DFT results

## hexagonal BiSb (P6_3/mmc)
PBEsol results
heat of formation: 0.1 eV per atom

## rhombohedral ordered In0.8Al0.2As (R3m)
PET-MAD-S 1.6+D3(BJ) (machine-learned potential) results
average volume per atom: 27 Å³ per atom

## CdO (F-43m)
HSE06 results
calculated energy gap: 1.0 eV
expt.: CdO (Fm-3m): optical gap = 2.1 eV (mostly optical values, may exceed electronic gap)

## rock-salt TmAs (Fm-3m)
PBEsol results
average volume per atom: 23 Å³ per atom
expt.: volume = 23.28 Å³/atom (diffraction)

## monoclinic In3Al3P2As4 (Cm), +1.6% equibiaxial strain in (010)
PBEsol+D3 results
CBM effective mass: 0.07 mₑ

## La4TiCAs4 (P-6m2), at 6 GPa
PBEsol results
lattice constant a: 9.053 Å
cell parameter along the c axis: 3.990 Å
ρ: 5.367 g/cm³
average nearest-neighbor distance: 2.425 Å
minimum first-shell distance around La: 2.455 Å
longest La bond length in the first coordination shell: 2.779 Å

## rhombohedral ScAlO3 (R3c)
HSE06 results
calculated energy gap: 6.7 eV

## rhombohedral ordered Al0.8Ga0.2N (R3m)
LDA results
CBM effective mass: 0.38 mₑ

## trigonal In2GaSeS3 (P3m1), at a pressure of 3 GPa
LDA results
near-Fermi-level density of states (DOS, window half-width ≈ 0.2 eV): 0.438 states/eV per atom

## tetragonal ordered EuCd0.5Zn0.5 (P4/mmm)
PBEsol results
lattice constant a: 3.710 Å
cell parameter along the c axis: 7.560 Å
ρ: 7.689 g/cm³
average nearest-neighbor distance: 3.201 Å
minimum first-shell distance around Cd: 3.301 Å
longest Cd bond length in the first coordination shell: 3.780 Å

## tetragonal HfZr2TiS8 (P-4m2)
PBE results
CBM effective mass: 0.18 mₑ

## trigonal SnSi2CGe2 (P3m1)
PBEsol results
remark: doubtful
near-Fermi-level density of states (DOS, window half-width ≈ 0.4 eV): 0.149 states/eV per atom

## orthorhombic TiMnB (Fmmm)
PET-OMat-S (machine-learned potential) results
average volume per atom: 10 Å³ per atom

## cubic CsRbSnCl6 (F-43m)
PET-OMat-S (machine-learned potential) results
polycrystalline P-wave velocity: 2.218 km/s
transverse acoustic velocity v_T in polycrystalline form: 1.238 km/s
θ_D from the mean sound velocity: 127.7 K

## tetragonal W2Ta (I4/mmm)
PBE results
average volume per atom: 17 Å³ per atom

## Sb2SeTe2, 2D sheet
PBE+D3(BJ) results
remark: doubtful
ionization energy: 5.4 eV

## tetragonal ordered In0.5Al0.5P (P-4m2), -0.5% equibiaxial strain in (001)
PBE results
remark: without LO-TO splitting
top zone-centre optical mode: 402 cm-1

## rhombohedral InGaS3 (R3c)
SevenNet-l3i5+D3(BJ) (machine-learned potential) results
bulk modulus B: 70 GPa

## tetragonal HfSnO4 (P-4m2)
GW (G₀W₀@PBE) results
calculated minimum vertical band gap: 3.113 eV

## Ge4Si5C5 (Cm)
GFN1-xTB (tight binding) results
remark: doubtful: it relaxed to a cell whose proportions differ from the given one's by over 8%
average volume per atom: 15 Å³ per atom

## monoclinic Al3As3N8 (Pm)
PBE results
calculated energy gap: 0.0 eV

## rhombohedral SnBiSbS4 (R3m)
LDA results
minimum optical phonon frequency ω_min at the Γ point (imaginary modes negative): 39.38 cm-1

## B20 CoGe
r²SCAN results
average volume per atom: 12 Å³ per atom

## trigonal In2AlN3 (P-3m1)
PBEsol results
lattice constant a: 3.147 Å
cell parameter along the c axis: 15.59 Å
ρ: 7.416 g/cm³
average nearest-neighbor distance: 2.215 Å